First-principles data

Compound & Space group & System & Functional & Result & measured \\
\hline
W₂TaTi & P4mm & - & EAM (force field) & elastic constant C44 122.1 GPa; νH 0.300; longitudinal wave speed cL in a polycrystal 4.815 km/s; transverse sound velocity vt of the polycrystalline aggregate 2.571 km/s; Debye characteristic temperature from elastic data 334.8 K & - \\
MoNb & Pm3̄m & 1/1 superlattice & DFT (PBEsol) & ρ 9.618 g/cc; ⟨dNN⟩ 2.767 Å; a-axis length 3.195 Å; average distance between Mo and its 8 nearest neighbours 2.767 Å; average distance between Nb and its 8 nearest neighbours 2.767 Å & - \\
Ga3AlN4 & P3m1 & - & DFT (PBEsol) & min. optical phonon freq. at Γ (imag. as negative) 107.2 cm^-1; directionally averaged lattice thermal conductivity κL at 300 K 152.2 W m⁻¹ K⁻¹; κL perpendicular to c at 300 K 173.8 W m⁻¹ K⁻¹; c-axis phonon thermal conductivity κph at T = 300 K 108.8 W m⁻¹ K⁻¹; average κL at 300 K (isotopically pure) 167.5 W m⁻¹ K⁻¹ & - \\
delta-AuSn & P63/mmc & at 6 GPa & PW91 & DOS near EF (about ±0.2 eV) 0.313 states/eV per atom; mean Fermi velocity ⟨vF⟩ 11.64 10⁵ m/s & - \\
ZnMgSe₂ & P3m1 & - & r2SCAN meta-GGA & cell volume per atom 24.5 Å³/atom & - \\
Ga2AlN3 & P3m1 & -1% biaxial strain in the (0001) plane & GLLB-SC & theoretical band gap 3.93 eV & Ga2AlN3 (alloy, P63mc): band gap 4.09 eV (film, photoluminescence peak) \\
TaWC₂ & Pmm2 & - & DFT (PBEsol) & formation enthalpy -0.24 eV per atom & - \\
fluorite CdF₂ & - & - & HSE06@PBE & theoretical band gap 5.10 eV & band gap 8.0 eV (approximate value) \\